crystal	space group	case	method	remark	highest-frequency Γ mode without LO–TO splitting [cm^-1]	expt.
PdZn2	P-3m1	-	DFT (PBEsol)	without LO-TO splitting	203	-
TiNb4	R-3m	-	DFT (r2SCAN)	without LO-TO splitting	209	-
ordered Hf0.5Ti0.5Ge0.5Si1.5	C2	-	PET-OMat-S (machine-learned potential)	without LO-TO splitting	368	-
BaMgS2	Cmcm	-	SevenNet-l3i5 (machine-learned potential)	without LO-TO splitting	388	-
NbMoN2	Pmc2_1	-	DFT (PBEsol)	without LO-TO splitting	599	-
KYSSe	R3m	-	MACE-MPA-0 (machine-learned potential)	without LO-TO splitting	242	-
Ni4Zn3Al	I4/mmm	at 7.5 GPa	DFT (PBEsol)	without LO-TO splitting	358	-
SrHfNiAs2	I-4m2	using the SrTiNiAs2 cell parameters	PET-OMat-S (machine-learned potential)	without LO-TO splitting	255	-
FrOsF6	R-3m	+2% biaxial strain in the (10-10) plane	DFT (PBEsol)	without LO-TO splitting	662	-
WMn2Pt	P4/mmm	uniaxial [110] strain of +1.6%, laterally clamped	DFT (PBEsol)	without LO-TO splitting	258	-
GaBrI2	P-1	-	rVV10	without LO-TO splitting	271	-
Sn3SeS5	P3m1	+0.75% isotropic strain within the (0001) plane	r²SCAN+D3(BJ)	without LO-TO splitting	351	-
ordered ZrSn0.5Ge0.5O4	Cmmm	-	DFT (PBEsol)	without LO-TO splitting	763	-
BaRuRhP2	I-4m2	-	MACE-MPA-0 (machine-learned potential)	without LO-TO splitting	325	-
ordered Cd0.2Hg0.8Te	Imm2	-	Stillinger-Weber (force field)	without LO-TO splitting	192	Cd0.2Hg0.8Te (alloy, F-43m): highest zone-centre phonon = 154.2 cm⁻¹ (film, 30 K, far-infrared reflectivity)
GeSi3	P-4m2	-	DFT (r2SCAN)	without LO-TO splitting	495	Si0.75Ge0.25 (diamond-type random alloy, Fd-3m): highest zone-centre phonon = 502 cm⁻¹ (film, 300 K, Raman scattering)